In experiments on ZnGeAs2 (I-42d), the volume is 22.40 Å³/atom (diffraction). Calculations on chalcopyrite zinc germanium arsenide with r2SCAN-L yield a volume of 22.8 Å^3/atom.
Experiment gives unstrained TiIrGe (Pnma) a band gap of 0 eV (a metal, no gap). Calculations on TiIrGe (P-6m2, hexagonal) (uniaxial [0001] strain of +1.5%) with WC yield a calculated energy gap of 0.00 eV.
In the lab, Na2ZrCl6 (P-3m1) shows a formation enthalpy of -1835 kJ/mol (298 K). With DFT-r2SCAN, we obtain for Na2ZrCl6 (sodium hexachlorozirconate) (R-3, rhombohedral) (remark: doubtful: it includes the strain energy of another functional's geometry) a formation energy per atom of -2.13 eV atom⁻¹.
Calculations on AuInSe4 (C2/m, monoclinic) with DFT-PBEsol yield an electronic DOS in a window of about ±0.2 eV centered on the Fermi energy of 0.343 states/eV per atom.